DFT results

When GaB<sub>2</sub>N<sub>2</sub>P (space group I-4m2, No. 119) is calculated with HSE03, the computed VBM–CBM gap is 1.59 eV.
When rutile MgF<sub>2</sub> (space group P4<sub>2</sub>/mnm, No. 136) is calculated with GW (G₀W₀@LDA), the computed VBM–CBM gap is 11.69 eV. In experiments on it, the band gap is 12.4 eV (reflectance).
When MgCdS<sub>2</sub> (space group P-4m2, No. 115) (+1% biaxial strain in the (001) plane) is calculated with TPSS, the computed VBM–CBM gap is 2.34 eV.
We ran HSE06@PBE on ZnCdS2 (space group P-4m2) and found that its computed VBM–CBM gap is 2.52 eV.
We ran hybrid DFT (HSE06) on CaGaSiH (space group P3m1, No. 156) (on the lattice of SrGaSiH) and found that its computed VBM–CBM gap is 0.79 eV.
We ran DFT (PBEsol) on beta-PbO2 (space group P42/mnm) and found that its computed VBM–CBM gap is 0.00 eV. In experiments on it, the optical gap is 1.7 eV (β).
When InCuO<sub>2</sub> (space group R-3m, No. 166) (on the lattice of ScCuO2) is calculated with PBE0, the computed VBM–CBM gap is 2.86 eV.
We ran hybrid DFT (HSE06) on Ga<sub>3</sub>P<sub>2</sub>Sb (space group P3m1, No. 156) and found that its computed VBM–CBM gap is 0.51 eV. As measured, Ga3P2Sb (alloy, F-43m) has a band gap of 1.65 eV (film).
We ran PBE0@PBE on cubic BAs (space group F-43m, No. 216) (+1.5% biaxial strain in the (001) plane) and found that its computed VBM–CBM gap is 2.13 eV. Measurements on unstrained BAs (zincblende, F-43m) find a band gap of 1.82 eV.
We ran GW (G₀W₀@PBE) on AlBAs2 (space group P-4m2) and found that its computed VBM–CBM gap is 1.24 eV.
We ran hybrid DFT (HSE06) on LiTlO2 (space group I41/amd) and found that its computed VBM–CBM gap is 1.25 eV.
We ran DFT (PBEsol) on YLuP<sub>2</sub>O<sub>8</sub> (space group I-4m2, No. 119) and found that its computed VBM–CBM gap is 5.98 eV.
We ran PBE0 on InI (space group Cmcm, No. 63) (at 3 GPa) and found that its computed VBM–CBM gap is 1.38 eV.
We ran WC on α-Zr<sub>2</sub>N<sub>2</sub>S (at 8 GPa) and found that its computed VBM–CBM gap is 0.54 eV. In experiments on Zr2N2S (P63/mmc), the optical gap is 2.9 eV (film, nanostructure, 99 nm, ellipsometry).
We ran DFT-LDA on zinc-blende GaSb (space group F-43m, No. 216) (at 1 GPa) and found that its computed VBM–CBM gap is 0.26 eV. Experimentally, GaSb (F-43m) at ambient pressure has a band gap of 0.8 eV (80 K, optical absorption edge).
We ran hybrid DFT (HSE06) on ScInGaN3 (space group P3m1) (+2.25% biaxial strain in the (0001) plane) and found that its computed VBM–CBM gap is 2.55 eV.
When HfMoSi<sub>4</sub> (space group P4/mmm, No. 123) is calculated with DFT (r2SCAN), the computed VBM–CBM gap is 0.00 eV.
We ran PBE0 on RuSe<sub>2</sub> (space group Pnnm, No. 58) and found that its computed VBM–CBM gap is 2.02 eV. In the lab, RuSe2 (Pa-3) shows an optical gap of 1.0 eV (300 K, direct).
When Mg3ZnO4 (space group Pm-3m) (-2% biaxial strain in the (001) plane) is calculated with LDA (VWN), the computed VBM–CBM gap is 2.26 eV.
We ran HSE06@PBE on zinc-blende GaAs and found that its computed VBM–CBM gap is 1.25 eV. As measured, it has a band gap of 1.42 eV (cubic, direct).
When cubic InP (space group F-43m, No. 216) is calculated with DFT-LDA, the computed VBM–CBM gap is 0.51 eV. When InP (F-43m) is measured, the band gap is 1.29 eV (zincblende, 300 K).
When IrCuAl (space group P3m1, No. 156) is calculated with DFT (r2SCAN), the computed VBM–CBM gap is 0.00 eV.
We ran DFT (r2SCAN) on Cs<sub>3</sub>RbH<sub>4</sub> (space group Pm-3m, No. 221) and found that its computed VBM–CBM gap is 2.17 eV.
We ran GW (G₀W₀@PBEsol) on Nowotny–Juza LiMgAs (at 20 GPa) and found that its computed VBM–CBM gap is 1.78 eV.